DFT results

We ran DFT-PBE on the (001) surface plane of OsSbS [#14] (8.7 Å film) and found that its E_vac − E_F is 4.55 eV. We ran DFT-PBEsol on a sheet of CrCo3S4Br4 (remark: doubtful: it includes the strain energy of another functional's geometry) and found that its E_f is -0.57 eV atom⁻¹. When In2Ga2PSb2As [#1] is calculated with revPBE+D3(BJ) (remark: doubtful: it includes the strain energy of another functional's geometry), the ΔH_mix relative to In2Ga2PAs3 (C2) and In2Ga2PSb3 (C2) is 2.674 meV atom⁻¹. We ran DFT-PBE on the (11-20) surface plane of RuMo [#166] (8.3 Å film) and found that its density of states N(E) averaged over approximately E_F ± 0.2 eV is 1.072 states/eV per atom. We ran DFT-PBE on a neutral missing N atom (V_N) in Ga3Al2InN3P3 [#157] (36-atom cell) and found that its computed energy of the lowest unoccupied state relative to the highest occupied state is 0.000 eV. We ran PET-OMAD-S (machine-learned potential) on neutral antisite C on the Si sublattice (C_Si) in 3C-silicon carbide (54-atom cell, C-rich) and found that its E_form is 3.05 eV. We ran PBE+D3(BJ) on indium monosulfide [#194] and found that its atomic volume is 26.4 A^3/atom. In experiments on InS (Pnnm), the volume is 23.29 Å³/atom (diffraction). We ran PBEsol+D3(BJ) on a neutral missing Te atom (V_Te) (site 6 of 6) in a sheet of Bi2InSbTe6 (20-atom cell) (remark: doubtful) and found that its E_vac − E_F is 4.82 eV. When the (11-20) surface of Sn2STe [R-3m] (4.3 Å film) is calculated with optB88-vdW, the ionization potential (IP) is 4.84 eV. When Ag3W [#225] is calculated with DFT-PBEsol, the highest phonon frequency at q = 0 for the cell used in the calculation is 173.4 cm-1. When a neutral missing O atom (V_O) (next to 1 Ge and 2 Si) in GeSiO4 [#14] (36-atom cell) is calculated with SCAN, the computed widest gap in the density of states around E_F is 2.933 eV and the computed energy of the lowest unoccupied state relative to the highest occupied state is 2.933 eV. When Li3ZnSn [#160] is calculated with DFT-PBE, the E_f is -0.32 eV atom⁻¹. We ran DFT-PBEsol on Ca3SiGe5 [#146] (remark: doubtful: it includes the strain energy of another functional's geometry) and found that its ΔH_mix relative to CaGe2 (P-3m1) and CaSi2 (P-3m1) is 5.329 meV atom⁻¹. We ran DFT-r2SCAN on the (001) surface plane of LaNiBN [#129] (14.9 Å film) and found that its density of states N(E) averaged over approximately E_F ± 0.2 eV is 0.528 states/eV per atom. We ran DFT (LDA) on Ag4Br3Cl [Pm-3m] and found that its E_f is -0.51 eV atom⁻¹. We ran DFT-PBE on Se substituting for Te in InTe [Fm-3m] (1 in 16) and found that its density of states N(E) averaged over approximately E_F ± 0.4 eV is 0.464 states/eV per atom. We ran r2SCAN+rVV10 on neutral antisite S on the Ga sublattice (S_Ga) in a sheet of gallium(II) sulfide (36-atom cell, S-rich) (remark: doubtful: it includes the strain energy of another functional's geometry) and found that its E_form is 1.57 eV. When a neutral missing O atom (V_O) (3-fold site) in NaLiTaNbO6 [#146] (40-atom cell, from the pure elements) is calculated with DFT-PBE (remark: doubtful: it includes the strain energy of another functional's geometry), the E_form is 6.04 eV. We ran PET-MAD-S 1.6 (machine-learned potential) on a neutral missing Si atom (V_Si) (site 4 of 8) in GeSi2 [#156] (48-atom cell, Ge-rich) and found that its E_form is 3.17 eV. When BaPbTi2O6 [#38] is calculated with DFT-PBEsol, the atomic volume is 12.6 A^3/atom. When the (100) surface plane of W4BO [#119] (4.4 Å film) is calculated with PET-OMat-S (machine-learned potential), the surface energy σ is 1.48 J/m2. We ran DFT-PBE on neutral antisite P on the B sublattice (P_B) (site 2 of 2) in Ga4B2P5Sb [#156] (36-atom cell) and found that its average outward movement of the atoms coordinating the defect site is 0.029 Å and its largest host-atom relaxation distance is 0.339 Å. We ran HSEsol on the (110) surface plane of zinc telluride [#216] (13.1 Å film) and found that its electron affinity χ is 3.44 eV. When ZnTe (cubic, F-43m) is measured, the electron affinity is 3.5 eV. When CdZnSe2 [#160] is calculated with DFT-PBEsol, the unit cell dimension a is 4.129 Å, the lattice constant c is 20.43 Å, the D_calc is 5.543 g cm⁻³, the average nearest-neighbour interatomic distance is 2.488 Å and the shortest interatomic contact is 2.433 Å. When the (311) surface plane of face-centered cubic aluminum (10.9 Å film) is calculated with EAM (force field), the surface energy σ is 1.01 J/m2. In experiments on Al (Fm-3m), the mean surface energy is 1.1 J/m² (300 K, approximate). When S substituting for I in KIF4 [Fmmm] (1 in 4) is calculated with PBE0@PBE, the computed widest gap in the density of states around E_F is 4.003 eV, the computed energy of the lowest unoccupied state relative to the highest occupied state is 4.003 eV, the net spin magnetisation per cell is 1 μ_B and the largest local magnetic moment (spin contribution) is 0.403 μ_B. When Pb substituting for Bi (site 3 of 3) in nevskite (BiSe) [P-3m1] (5.56% Pb) is calculated with PBE+D3(BJ), the unit cell dimension a is 4.188 Å, the lattice constant c is 22.93 Å, the average bond length at the dopant site (6 nearest neighbors) is 3.059 Å and the ΔV_atom/V_atom is -0.300 %. When HfTaC2 [P4/mmm] is calculated with PET-OMAD-S (machine-learned potential), the E_f is -0.89 eV atom⁻¹. We ran DFT-PBE on the (11-20) surface plane of IrRh2 [#164] (6.8 Å film) and found that its density of states N(E) averaged over approximately E_F ± 0.2 eV is 1.738 states/eV per atom. We ran MS2 on gold [#229] and found that its density of states N(E) averaged over approximately E_F ± 0.4 eV is 0.283 states/eV per atom. When a neutral Ti vacancy in BaSrTi2O6 [Imm2] (30-atom cell) is calculated with DFT-PBE, the net spin magnetisation per cell is 4 μ_B and the largest local magnetic moment (spin contribution) is 0.391 μ_B. We ran DFT-PBEsol on a neutral Ge vacancy (site 7 of 7) in Ge7Si3 [R3m] (30-atom cell) and found that its computed energy of the lowest unoccupied state relative to the highest occupied state is 0.000 eV.